Computed values

Formula & Space group & Case & Functional & Result & observed \\
\hline
Ag1 O3 S1 V1 Zn1 & No. 1 & - & DFT (r2SCAN) & longitudinal acoustic velocity (polycrystalline average) 3.703 km s⁻¹; isotropic aggregate VS 1.662 km s⁻¹; θD from the mean sound velocity 217.6 K & - \\
As1 Ga2 N1 & No. 160 & at 12 GPa & hybrid DFT (HSE06) & calculated energy gap 0.00 eV & - \\
B2 Co3 Y1 & No. 191 & at 10 GPa & LAK & DOS near EF (about ±0.2 eV) 0.483 states/eV per atom & - \\
Ti3VC2N2 & R-3m & - & DFT (LDA) & DOS near EF (about ±0.2 eV) 0.408 states/eV per atom & - \\
CdI2-type nickel dioxide & - & - & r2SCAN+rVV10 & mean atomic volume 9.6 A^3/atom & - \\
Cd2 Pb2 S3 Se1 & No. 166 & - & hybrid DFT (HSE06) & unit cell dimension a 4.063 Å; c lattice constant 40.07 Å; theoretical density 7.083 g/cm^3; nearest-neighbor distance averaged over all atoms 2.848 Å; min. S–1NN distance 2.766 Å; largest S–ligand distance in the first coordination shell 2.954 Å & - \\
Au5 Mn1 & No. 189 & at 9 GPa & hybrid DFT (HSE06) & softest optical mode frequency at q = 0 (negative if unstable) 63.79 1/cm & - \\
Ru1 Ta5 & No. 65 & - & r2SCAN+SOC & E_f -0.20 eV atom⁻¹ & - \\
Ba1 La2 Se5 Zn1 & No. 140 & - & DFT (r2SCAN) & calculated direct band gap 1.353 eV & - \\
Ni1 Si2 Ti1 & No. 129 & - & PET-OMat-S (machine-learned potential) & E_f -0.60 eV atom⁻¹ & - \\
Cu1 Hf1 Li3 Zn1 & No. 160 & - & DFT (PBEsol) & DOS near EF (about ±0.2 eV) 0.241 states/eV per atom; shear modulus (VRH average) 34.00 GPa; polycrystalline Young's modulus (Hill) 86.22 GPa; C11 116.3 GPa; C12 48.97 GPa; C13 37.48 GPa & - \\
silicon carbide & No. 12 & under uniaxial strain of -1.2% in the [100] direction & OFR2 & E_strained − E_unstrained 2.190 meV/atom; σ_uniaxial (tensile > 0) -4.982 GPa & - \\
Au1 Mg1 Zn2 & No. 123 & - & LDA+SOC & mean atomic volume 15.1 A^3/atom & - \\
scandium trifluoride & No. 221 & - & hybrid DFT (HSE06) & calculated energy gap 8.77 eV & - \\
C1 O4 Si1 & No. 1 & - & DFT (PBEsol) & mean atomic volume 11.9 A^3/atom & - \\
boron nitride & No. 42 & - & vdW-DF3-opt2 & mean atomic volume 8.9 A^3/atom & BN (F-43m): volume = 5.91 Å³/atom (diffraction) \\